First-principles data

| Formula | Symmetry | Theory | Calculated band-gap energy [eV] | lab value |
|---|---|---|---|---|
| Zn2PBr | I-42d | hybrid DFT (HSE06) | 2.74 | - |
| orthorhombic PdS2 | - | hybrid DFT (HSE06) | 0.86 | band gap 0.8 eV (powder, upper end of quoted experimental range 0.7-0.8 eV) |
| GaGeBr | Cmcm | DD-r²SCANH with spin-orbit coupling | 1.06 | - |
| Ba2SrUO6 | R-3 | hybrid DFT (HSE06) | 4.21 | - |